Comparing methods with experiment: volume

K2Pd3US6 (Fmmm)
- calculated, r2SCAN meta-GGA: 24.27 Å³/atom
- lab: 23.55 Å³/atom (89 K, diffraction)

SrPd5 (P6/mmm)
- calculated, DFT-LDA: 17.51 Å³/atom
- calculated, GGA-PBEsol: 18.07 Å³/atom
- calculated, GGA-PBE: 19.12 Å³/atom
- calculated, HSE06 hybrid DFT: 18.75 Å³/atom
- calculated, PET-OMAD-S (machine-learned potential): 18.08 Å³/atom
- lab: 18.37 Å³/atom (diffraction)

C5H13ClN2O2S (P21/m)
- calculated, r²SCAN+rVV10: 8.71 Å³/atom
- lab: 8.97 Å³/atom (100 K, diffraction)

Pb2VOF6 (C2/c)
- calculated, r²SCAN+U: 14.71 Å³/atom
- lab: 14.54 Å³/atom (100 K, diffraction)

C12H12Cl4N2Pd (P-1)
- calculated, rVV10: 11.48 Å³/atom
- calculated, r²SCAN+D3(BJ): 11.38 Å³/atom
- calculated, r²SCAN+rVV10: 11.26 Å³/atom
- calculated, PET-OMat-S+D3(BJ) (machine-learned potential): 11.36 Å³/atom
- lab: 11.74 Å³/atom (193 K, diffraction)

KSrB5O9 (P21/c)
- calculated, r2SCAN meta-GGA: 11.81 Å³/atom
- lab: 11.84 Å³/atom (296 K, diffraction)

K3W2Cl9 (P63/m)
- calculated, HSEsol: 25.67 Å³/atom
- calculated, r2SCAN meta-GGA: 26.16 Å³/atom
- calculated, r²SCAN+U+rVV10: 25.08 Å³/atom
- lab: 25.86 Å³/atom (diffraction)

C11H7Cl2NS (P21)
- calculated, r²SCAN+rVV10: 11.59 Å³/atom
- lab: 12.53 Å³/atom (294 K, diffraction)

NH4Y(SO4)2·H2O (P21/c)
- calculated, r2SCAN meta-GGA: 10.05 Å³/atom
- lab: 10.08 Å³/atom (296 K, diffraction)

Cs2HgBr4 (Pnma)
- calculated, r²SCAN+rVV10: 39.2 Å³/atom
- calculated, r2SCAN meta-GGA: 41.78 Å³/atom
- lab: 40.61 Å³/atom (295 K, diffraction)
- lab: 40.19 Å³/atom (diffraction)

C6H16In2N2Se5 (C2/c)
- calculated, r²SCAN+rVV10: 12.82 Å³/atom
- lab: 13.12 Å³/atom (293 K, diffraction)

cubic HgF2
- calculated, r2SCAN meta-GGA: 14.23 Å³/atom
- calculated, PET-OMATPES (a learned potential that was trained on r²SCAN), at its own relaxed structure and not DFT's: 14.31 Å³/atom
- calculated, HSE06 hybrid DFT: 14.37 Å³/atom
- calculated, PBE0: 14.33 Å³/atom
- calculated, DFT-LDA: 13.57 Å³/atom
- lab: 14.17 Å³/atom (diffraction)